DFT results

hexagonal FeTe [P63/mmc], +1% uniaxial strain along [0001] by DFT-PBEsol => length of lattice vector a 3.998 Å, cell length c 5.026 Å, density 8.757 g cm⁻³, average nearest-neighbor distance 2.570 Å, shortest Te nearest-neighbour distance 2.628 Å, maximum distance from Te to its first-shell neighbors 2.628 Å; vs measured: unstrained FeTe (NiAs type, P63/mmc): a = 3.8, c = 5.651 Å (298 K); unstrained FeTe (P4/nmm): density = 6.8 g/cm³
orthorhombic HfO6TiZr [#44] by DFT-PBE => length of lattice vector a 3.571 Å, b-axis length 5.022 Å, cell length c 10.59 Å, density 7.231 g cm⁻³, average nearest-neighbor distance 2.136 Å
monoclinic AsO8TaY2 [#8], -3% (100) biaxial strain by DFT-PBE => length of lattice vector a 15.32 Å, b-axis length 3.692 Å, cell length c 5.161 Å, density 6.397 g cm⁻³, average nearest-neighbor distance 1.944 Å, shortest O nearest-neighbour distance 1.735 Å
orthorhombic CaCu4Li [#65] by DFT-PBE => length of lattice vector a 5.035 Å, b-axis length 9.250 Å, cell length c 4.174 Å, density 5.145 g cm⁻³, average nearest-neighbor distance 2.600 Å, shortest Cu nearest-neighbour distance 2.512 Å
WFe [Cmmm], -2.4% biaxial strain in the (001) plane by DFT-PBEsol => length of lattice vector a 3.054 Å, b-axis length 4.087 Å, cell length c 4.163 Å, density 15.32 g cm⁻³, average nearest-neighbor distance 2.551 Å, shortest W nearest-neighbour distance 2.551 Å
tetragonal NbO6Pb2Zr [#123] by DFT-PBE => length of lattice vector a 4.136 Å, cell length c 8.278 Å, density 8.145 g cm⁻³, average nearest-neighbor distance 2.223 Å
delta-MoN [#186] by DFT-PBEsol => length of lattice vector a 5.682 Å, cell length c 5.630 Å, density 9.280 g cm⁻³, average nearest-neighbor distance 2.134 Å; vs measured: a = 5.725, c = 5.608 Å (hexagonal, superstructure cell with doubled axes); MoN (hexagonal): density = 9.2 g/cm³ (298 K)
trigonal Cd3Mg3SSe5 [#156] by DFT-PBE => length of lattice vector a 4.290 Å, cell length c 20.84 Å, density 4.183 g cm⁻³, average nearest-neighbor distance 2.593 Å
KBiZr2O6 [P4/mmm] by DFT-PBE => length of lattice vector a 4.156 Å, cell length c 8.327 Å, density 6.079 g cm⁻³, average nearest-neighbor distance 2.240 Å
orthorhombic HfMo2N4Zr [#25], -2% (001) biaxial strain by DFT (r2SCAN) => length of lattice vector a 2.937 Å, b-axis length 5.455 Å, cell length c 5.273 Å, density 10.18 g cm⁻³, average nearest-neighbor distance 2.188 Å, shortest N nearest-neighbour distance 2.179 Å
tetragonal AsLaNiO [#129], P = 4 GPa by DFT-PBEsol => length of lattice vector a 4.042 Å, cell length c 7.939 Å, density 7.389 g cm⁻³, average nearest-neighbor distance 2.328 Å, mean distance between the nickel site and the 4 closest atoms 2.312 Å; vs measured: AsLaNiO (P4/nmm) at ambient pressure: a = 4.123, c = 8.188 Å (powder, X-ray diffraction)
Te2MoO9 [P-3m1], at 15 GPa by DFT-PBE => length of lattice vector a 5.268 Å, cell length c 6.451 Å, density 5.304 g cm⁻³, average nearest-neighbor distance 1.860 Å, shortest O nearest-neighbour distance 1.859 Å, maximum distance from O to its first-shell neighbors 1.868 Å
Fe2Pt3Ni3 [P-4m2], -3% biaxial strain in the (001) plane by DFT-PBEsol => length of lattice vector a 3.566 Å, cell length c 7.694 Å, density 14.81 g cm⁻³, average nearest-neighbor distance 2.522 Å, shortest Pt nearest-neighbour distance 2.522 Å, maximum distance from Pt to its first-shell neighbors 2.689 Å
B1 SSr by DFT (r2SCAN) => length of lattice vector a 6.043 Å, density 3.602 g cm⁻³, average nearest-neighbor distance 3.022 Å, shortest S nearest-neighbour distance 3.022 Å, maximum distance from S to its first-shell neighbors 3.022 Å; vs measured: a = 6.024 Å (rock-salt (B1)), density = 3.643 g/cm³
CuI, sheet by DFT-PBEsol => length of lattice vector a 4.068 Å, average nearest-neighbor distance 2.563 Å, separation of the outermost nuclei along the surface normal 3.782 Å
trigonal Bi2GeSb2Se7 [#156], -1% (0001) biaxial strain by rVV10 => length of lattice vector a 4.118 Å, cell length c 22.77 Å, density 6.390 g cm⁻³, average nearest-neighbor distance 2.885 Å, shortest Sb nearest-neighbour distance 2.845 Å, maximum distance from Sb to its first-shell neighbors 3.065 Å
rhombohedral Al2AsP [#160], -1.5% (0001) biaxial strain by DFT-PBE => length of lattice vector a 3.912 Å, cell length c 19.61 Å, density 3.064 g cm⁻³, average nearest-neighbor distance 2.397 Å, shortest As nearest-neighbour distance 2.431 Å, maximum distance from As to its first-shell neighbors 2.474 Å
orthorhombic AlAsIn3P3 [#38], P = 1 GPa by DFT-PBE => length of lattice vector a 3.842 Å, b-axis length 10.94 Å, cell length c 7.770 Å, density 5.486 g cm⁻³, average nearest-neighbor distance 2.643 Å, shortest Al nearest-neighbour distance 2.558 Å
full-Heusler MnNi2Sn by DFT-PBEsol => length of lattice vector a 5.963 Å, density 9.119 g cm⁻³, average nearest-neighbor distance 2.582 Å, shortest Mn nearest-neighbour distance 2.582 Å, maximum distance from Mn to its first-shell neighbors 2.582 Å; vs measured: a = 6.046 Å (L2_1 Heusler austenite)
CaCdNi5Zn5 [P3m1] by DFT-PBEsol => length of lattice vector a 4.922 Å, cell length c 8.158 Å, density 7.496 g cm⁻³, average nearest-neighbor distance 2.512 Å
orthorhombic As3Ca2GaGd [#62] by PBE+U => length of lattice vector a 12.78 Å, b-axis length 4.195 Å, cell length c 13.13 Å
cubic AlSb [#205] by DFT-PBEsol => length of lattice vector a 7.517 Å, density 4.651 g cm⁻³, average nearest-neighbor distance 2.651 Å; vs measured: AlSb (cubic, F-43m): density = 4.26 g/cm³ (298 K)
trigonal HgS3SeZn3 [#156] by DFT-PBEsol => length of lattice vector a 3.909 Å, cell length c 12.97 Å, density 5.534 g cm⁻³, average nearest-neighbor distance 2.364 Å, shortest S nearest-neighbour distance 2.311 Å, maximum distance from S to its first-shell neighbors 2.511 Å
monoclinic FeMoSi2 [#4], +2% (001) biaxial strain by DFT-PBEsol => length of lattice vector a 4.746 Å, b-axis length 4.715 Å, cell length c 4.594 Å, density 6.720 g cm⁻³, average nearest-neighbor distance 2.339 Å, shortest Mo nearest-neighbour distance 2.445 Å